DFT results

| compound | symmetry | system | theory | remark | result | experiment |
|---|---|---|---|---|---|---|
| monoclinic Sn2TiTe6 | C2/m | - | LDA | - | calculated electronic band gap 0.00 eV | - |
| D019 trititanium aluminide | - | - | HSEsol | - | calculated electronic band gap 0.00 eV | band gap 0 eV (metallic, no gap) |
| hexagonal MoPd5 | P-62m | - | r2SCAN | - | lattice parameter a 4.801 Å; lattice constant c 4.460 Å; crystal density 11.71 g/cm^3; mean nearest-neighbour (NN) spacing 2.735 Å | - |
| rhombohedral CdInAsTe | R3m | - | PET-OMat-S (machine-learned potential) | without LO-TO splitting | top zone-centre optical mode 188 cm^-1 | - |
| hexagonal HfCu2 | P6/mmm | (0001)-plane biaxial strain: +2.25% | SG4 | without LO-TO splitting | top zone-centre optical mode 223 cm^-1 | - |
| tetragonal In2STe2 | I41md | - | MACE-MPA-0 (machine-learned potential) | - | heat of formation -0.36 eV per atom | - |
| cubic MgTiIrIn | F-43m | - | PBEsol | doubtful | low-frequency dielectric constant 39.9 | - |
| Tl2CuSbS4 | I-42m | - | HSE06 | - | atomic volume 28.5 Å3/atom | - |
| rhombohedral Ti2Pt2GeSi | R3m | - | r2SCAN | without LO-TO splitting | top zone-centre optical mode 328 cm^-1 | - |
| orthorhombic Al4PSb3 | Amm2 | - | PBEsol | - | lowest zone-center optical phonon frequency (negative if imaginary) 45.38 cm^-1; directionally averaged lattice thermal conductivity κL at 300 K 21.77 W/mK; isotopically pure lattice thermal conductivity κ_pure at 300 K, averaged over x, y and z 22.12 W/mK | - |
| tetragonal LiBeP | P4/nmm | +1.5% [001] uniaxial strain | HSE06@PBE | - | calculated electronic band gap 1.87 eV | - |
| D019 WCo3 | P63/mmc | +1.5% biaxial strain in the (10-10) plane | r2SCAN | - | density of states within about 0.2 eV of the Fermi energy 0.538 states/eV per atom; degree of spin polarisation around EF 13.18 %; maximum atom-resolved spin moment 0.892 Bohr magnetons; E_strain 7.663 meV per atom; average in-plane stress (σxx + σyy)/2 (tensile > 0) 7.291 GPa | - |
| orthorhombic K3Na6As2P | Immm | (010)-plane biaxial strain: +3% | PET-OMat-S (machine-learned potential) | without LO-TO splitting | top zone-centre optical mode 195 cm^-1 | - |
| RbLaS2 | R3m | on the lattice of CsLaS2 | HSE06 | - | calculated electronic band gap 3.56 eV | RbLaS2 (R-3m): band gap 3.84 eV (doped, band edge in photoluminescence excitation) |
| monoclinic HgBiSbF8 | Cm | - | PET-MAD-S 1.6 (machine-learned potential) | - | heat of formation -2.27 eV per atom | - |
| hexagonal Ti6HfAl | P-6m2 | (0001)-plane biaxial strain: +0.5% | HSE06 | - | atomic volume 17.8 Å3/atom | - |
| orthorhombic TaPt | Cmcm | - | optB86b-vdW | - | calculated electronic band gap 0.00 eV | TaPt (phase not stated): band gap 0 eV (a metal, no gap) |
| rhombohedral Sc2GeC | R3m | - | HSE06 | - | lowest zone-center optical phonon frequency (negative if imaginary) 104.2 cm^-1 | - |
| NaSrAs | F-43m | - | PET-MAD-S 1.6 (machine-learned potential) | - | heat of formation -1.05 eV per atom | - |
| SrAl3Si | I4mm | - | HSE06 | - | lowest zone-center optical phonon frequency (negative if imaginary) 117.8 cm^-1 | - |
| orthorhombic Mg6La4CuAg | Fmm2 | - | LDA | doubtful: it includes the strain energy of another functional's geometry | alloy formation enthalpy from the Pmm2 parent compounds Mg3La2Ag and Mg3La2Cu 1.981 meV per atom | - |
| HfZrV2Sn2 | Cmcm | - | AM05 | - | density of states within about 0.4 eV of the Fermi energy 0.732 states/eV per atom | - |
| tetragonal Cs2TiIBr4Cl | I4mm | - | r2SCAN | - | low-frequency dielectric constant 7.7 | - |
| tetragonal Zn2PS4 | I-42m | - | WC | - | heat of formation -0.39 eV per atom | - |
| chalcopyrite-type zinc tin antimonide | - | - | HSE06 | - | calculated direct gap Eg,dir 0.498 eV | band gap 0.4 eV (chalcopyrite) |
| tetragonal YAgSe2 | P-421m | - | PBEsol | - | heat of formation -1.23 eV per atom | - |
| Hf2ZrGa3Al6 | Fmmm | at 6 GPa | LAK | - | density of states within about 0.4 eV of the Fermi energy 0.270 states/eV per atom | - |
| BaMgS2 | Pnma | - | PBEsol | - | heat of formation -1.80 eV per atom | - |
| ZrNiZnAl | P-3m1 | on the lattice of ZrNiAuAl | PBEsol | - | electrical resistivity at 300 K 79.8 uOhm cm | - |
| cubic copper(II) sulphide | F-43m | - | r2SCAN | - | heat of formation -0.30 eV per atom | CuS (P63/mmc): formation enthalpy -53.1 kJ/mol (298 K) |
| Zr3S5Te | P3m1 | - | optB88-vdW | - | density of states within about 0.2 eV of the Fermi energy 0.223 states/eV per atom | - |
| orthorhombic HgBe3Te4 | Amm2 | - | PBEsol | without LO-TO splitting | top zone-centre optical mode 480 cm^-1 | - |